{"formula": "orthorhombic copper germanium selenide", "xc": "PBE+D3(BJ)", "V/N [Å³ per atom]": 21.7, "experiment": "Cu2GeSe3 (Cc): volume = 21.48 Å³/atom (293 K, diffraction)"}
{"formula": "2H-YCuO2", "sg": "P63/mmc", "xc": "DFT-LDA", "V/N [Å³ per atom]": 14.7}
{"formula": "orthorhombic LiYZnP₂", "sg": "#47", "xc": "DFT (PBEsol)", "V/N [Å³ per atom]": 16.1}
{"formula": "monoclinic SnSi₅Ge₅C", "sg": "#8", "xc": "GFN1-xTB (tight binding)", "V/N [Å³ per atom]": 21.4}
{"formula": "tetragonal Cu₁₅Al₄", "sg": "#123", "xc": "r2SCAN meta-GGA", "V/N [Å³ per atom]": 12.3}
{"formula": "orthorhombic ordered Sn₀.₁₂₅Si₀.₃₇₅Ge₀.₅", "sg": "#38", "case": "+2.4% uniaxial strain along [010]", "xc": "GFN1-xTB (tight binding)", "V/N [Å³ per atom]": 24.3}
{"formula": "tetragonal LaLuAl₂O₆", "sg": "#123", "xc": "SevenNet-l3i5 (machine-learned potential)", "V/N [Å³ per atom]": 10.5}
{"formula": "CuAu-ordered Ga₀.₅Al₀.₅As", "sg": "#115", "xc": "PET-OMat-S+D3(BJ) (machine-learned potential)", "V/N [Å³ per atom]": 22.9}
{"formula": "MgPd3", "sg": "Cmmm", "case": "-2.4% uniaxial strain along [001]", "xc": "DFT (PBE)", "V/N [Å³ per atom]": 15.5}
{"formula": "spinel tritin tetranitride", "sg": "#227", "xc": "WC", "V/N [Å³ per atom]": 13.7}
{"formula": "cubic FePtNi₂", "sg": "#225", "xc": "DFT (PBE)", "remark": "doubtful: a missing or small moment may come from starting with too little spin, or none", "V/N [Å³ per atom]": 12.1}
{"formula": "hexagonal TiSiC₂", "sg": "#186", "case": "+1.5% uniaxial strain along [0001]", "xc": "PET-OMat-S (machine-learned potential)", "V/N [Å³ per atom]": 12.0}
{"formula": "tetragonal Ba₂TiSnO₆", "sg": "#123", "case": "-0.75% biaxial strain in the (001) plane", "xc": "DFT-LDA", "V/N [Å³ per atom]": 12.9}
{"formula": "rhombohedral CaSrNF", "sg": "#160", "case": "-0.5% biaxial strain in the (0001) plane", "xc": "DFT (PBEsol)", "V/N [Å³ per atom]": 16.7}
{"formula": "tetragonal CuCo₇", "sg": "#123", "xc": "MEAM (force field)", "V/N [Å³ per atom]": 11.2}
{"formula": "SnTiReTe6", "sg": "Cm", "xc": "PET-OMat-S (machine-learned potential)", "V/N [Å³ per atom]": 32.1}
{"formula": "monoclinic Tl₂SrPbI₆", "sg": "#12", "case": "-4.5% biaxial strain in the (001) plane", "xc": "DFT (PBEsol)", "V/N [Å³ per atom]": 38.6}
{"formula": "cubic iridium(IV) oxide", "sg": "#205", "xc": "r²SCAN+D3(BJ)", "V/N [Å³ per atom]": 9.6, "experiment": "IrO2 (P42/mnm): volume = 10.68 Å³/atom (diffraction)"}
{"formula": "monoclinic Ta₅Pt₃Si₈", "sg": "#6", "xc": "PET-OMAD-S (machine-learned potential)", "V/N [Å³ per atom]": 14.9}
{"formula": "trigonal GeSi₅C₆", "sg": "#156", "case": "+1.5% uniaxial strain along [11-20]", "xc": "GFN1-xTB (tight binding)", "V/N [Å³ per atom]": 11.5}
{"formula": "tetragonal hafnium(IV) silicate", "sg": "#115", "xc": "DFT (PBE)", "V/N [Å³ per atom]": 10.4, "experiment": "HfSiO4 (I41/amd): volume = 10.73 Å³/atom (diffraction)"}
{"formula": "GaAlN2", "sg": "P3m1", "case": "+1% uniaxial strain along [1-100]", "xc": "DFT (PBEsol)", "V/N [Å³ per atom]": 11.0}
{"formula": "monoclinic ordered NiGe₀.₂₅Si₀.₇₅", "sg": "#6", "case": "-1% uniaxial strain along [010]", "xc": "PW91", "V/N [Å³ per atom]": 12.7}
{"formula": "MoSi2C3", "sg": "Imm2", "xc": "DFT (PBE)", "V/N [Å³ per atom]": 11.4}